DFT results

Y2Pt4CdGa in #164 | PET-OMat-S (machine-learned potential) | mean atomic volume 20 Å³/atom
TaSb2BiO10 in #8, P = 8 GPa | GGA-PBEsol | mean atomic volume 13 Å³/atom
Ti5Pt3Ni2Ge5 in #5, P = 5 GPa | PET-OMat-S+D3(BJ) (machine-learned potential) | mean atomic volume 16 Å³/atom
Y2Hf2Rh3 in #166 | SevenNet-0 (machine-learned potential) | mean atomic volume 22 Å³/atom
Hf2W3Ni in #5, P = 8 GPa | PET-OMat-S (machine-learned potential) | mean atomic volume 16 Å³/atom
HgI (mercurous iodide) in #139 | vdW-DF-cx (remark: doubtful: it relaxed to a cell whose proportions differ from the given one's by over 8%) | mean atomic volume 33 Å³/atom; vs expt.: volume = 35.39 Å³/atom (diffraction)
AgSb2F12 (silver(II) hexafluoroantimonate) in #2, -0.8% (001) biaxial strain | rVV10 | mean atomic volume 14 Å³/atom; vs expt.: unstrained AgSb2F12 (P-1): volume = 14.65 Å³/atom (diffraction)
BaCuTeO6 in #149 | GGA-PBEsol | mean atomic volume 15 Å³/atom